Calculated properties

Calculations on intermetallic Ti2Cu5Pd in I4/mmm, no. 139 with PBEsol yield a net spin moment of 0.13 μB/atom.

Calculations on praseodymium manganese silicide (PrMnSi) in P4/nmm, no. 129 (fixed PrRhSi cell) with HSE06 yield a net spin moment of 1.90 μB/atom.

With r2SCAN, we obtain for ruthenium platinum oxide (RuPtO4) in Cmmm, no. 65 a net spin moment of 0.20 μB/atom.

Calculations on Fe2P2O7 in C2/m, no. 12 with r2SCAN yield a net spin moment of 0.73 μB/atom.

Calculations on FeC2N2S2 in P-1, no. 2 with MS1 yield a net spin moment of 0.00 μB/atom.

Calculations on Zr2FeRh in Cmmm with vdW-DF-cx yield a net spin moment of 0.18 μB/atom.

With LDA+U, we obtain for nickel lead fluoride (NiPbF6) in R-3, no. 148 a net spin moment of 0.25 μB/atom.

Calculations on Rb2CuBr3Cl in Amm2, no. 38 (fixed Rb2AgBr3Cl cell) with r2SCAN yield a net spin moment of 0.14 μB/atom.

With PBEsol+SOC, we obtain for intermetallic MnIrCoPb in F-43m, no. 216 (at a pressure of 12 GPa) a net spin moment of 1.25 μB/atom.

With r2SCAN, we obtain for CuSiSO2 in Pmc21, no. 26 (at a pressure of 4 GPa) (remark: doubtful) a net spin moment of 0.08 μB/atom.

Calculations on MnO in Cmc21 (-2% biaxial strain in the (001) plane) with HSE06 yield a net spin moment of 0.00 μB/atom.

Calculations on intermetallic Co2LiSn in Fm-3m, no. 225 (fixed Co2FeSn cell) with r2SCAN+SOC yield a net spin moment of 0.00 μB/atom.

Calculations on BaMnPF in P4/nmm, no. 129 with optPBE-vdW yield a net spin moment of 0.35 μB/atom.

Calculations on Pb2Mn2S3Te in Pm, no. 6 with PBEsol+U+SOC (remark: not the ground state) yield a net spin moment of 1.25 μB/atom.

Calculations on intermetallic VZn3 in Fmmm, no. 69 with PBEsol+SOC yield a net spin moment of 0.55 μB/atom.

With r2SCAN, we obtain for EuSrSb2As2 in Pm, no. 6 a net spin moment of 1.12 μB/atom.

Calculations on tantalum molybdenum chromium nitride (TaMo2CrN2) in P4mm, no. 99 with r2SCAN yield a net spin moment of 0.35 μB/atom.

Calculations on L10 CoPt in P4/mmm (+2.4% uniaxial strain along [110]) with LAK yield a net spin moment of 1.24 μB/atom. When unstrained CoPt (P4/mmm) is measured, the net moment is 1.2 μB/atom.

Calculations on intermetallic Y2Co2In in Immm, no. 71 (fixed Y2Ir2In cell) with HISS yield a net spin moment of 0.52 μB/atom.

Calculations on intermetallic Rh3CuNi4 in P4/mmm, no. 123 with MS1 yield a net spin moment of 0.70 μB/atom.

With PBEsol, we obtain for intermetallic Co2MnSn in Fm-3m, no. 225 a net spin moment of 1.25 μB/atom. As measured, it has a saturation moment per atom of 1.27 μB.

Calculations on intermetallic MnPd2Pt in P4/mmm, no. 123 with HISS yield a net spin moment of 1.36 μB/atom.

With PBEsol, we obtain for Cu2MnI4 in I-42m a net spin moment of 0.00 μB/atom.

With PBEsol+SOC, we obtain for CmPt2 in Fd-3m, no. 227 a net spin moment of 2.20 μB/atom.